Calculated properties

As measured, GaP (F-43m) has a volume of 20.24 Å³/atom (diffraction). rock salt GaP was studied in r2SCAN, where its atomic volume equals 17 Å3/atom. KNaLiAs (Pmn21) was studied in r2SCAN, where its atomic volume equals 27 Å3/atom.